1. tausonite (SrTiO3), +2% biaxial strain in the (111) plane: RPBE strain energy 10.22 meV per atom, mean biaxial stress (tension positive) 6.290 GPa
2. Ru2CoPdSi8 [R3m], at 3 GPa: PBEsol electronic density of states near the Fermi level (within about 0.4 eV) 0.355 states/eV per atom
3. ordered Ge0.125Si0.875 [C2/m], +1.5% biaxial strain in the (010) plane: HSE06@PBE calculated lowest direct bandgap 1.137 eV
4. ordered YSc0.5Ga0.5N2 [R-3m], -4.5% uniaxial strain along [1-100]: SevenNet-0+D3(BJ) (machine-learned potential) volume 12.2 Å³ per atom
5. ordered In0.4Ga0.2Al0.4P [R3m]: PBE calculated band-gap energy 1.24 eV
6. PdCo2Si6 [Immm]: WC electronic density of states near the Fermi level (within about 0.2 eV) 0.294 states/eV per atom
7. rock-salt ScAs [Fm-3m]: PET-OMat-S (machine-learned potential) ΔHf -1.37 eV per atom [observed: formation enthalpy = -268 kJ/mol (298 K, thermochemical tables)]
8. Si3CSn2 [P3m1], +4.5% biaxial strain in the (0001) plane, other dimensions held: r2SCAN average nearest-neighbor distance 2.255 Å, minimum first-shell distance around C 1.904 Å, distance from C to its farthest first-shell neighbor 1.904 Å
9. Ta6MnCoC8 [C2/m]: PBEsol minimum first-shell distance around Co 2.066 Å, distance from Co to its farthest first-shell neighbor 2.066 Å
10. HfWO5 [Cm], +1% biaxial strain in the (100) plane, other dimensions held: PBEsol (remark: doubtful) orientationally averaged effective hole mass (harmonic average) 2.347 m_0, strain energy 2.960 meV per atom
11. TlCl [Fm-3m], +0.75% shear strain between [110] and [001]: PBE total (electronic + ionic) dielectric constant 24.5 [observed: unstrained TlCl (Pm-3m): static permittivity = 32]
12. NaCl-type LuS: PBEsol electronic density of states near the Fermi level (within about 0.2 eV) 0.407 states/eV per atom, mean carrier speed at the Fermi energy 9.478 10⁵ m/s
13. ordered CoPdGe0.5Si1.5 [Pm]: SevenNet-l3i5 (machine-learned potential) volume 13.8 Å³ per atom
14. FeCo2Si6 [P-3m1], +2% uniaxial strain along [0001]: PET-OMat-S (machine-learned potential) volume 13.0 Å³ per atom
15. ordered Si0.5Ge0.5 [I-4m2]: GLLB-SC calculated lowest direct bandgap 0.927 eV
16. MgSc2GeO6 [P2_1/c], at 5 GPa: r2SCAN (remark: without LO-TO splitting) maximum zone-center phonon frequency (no LO-TO splitting) 732 1/cm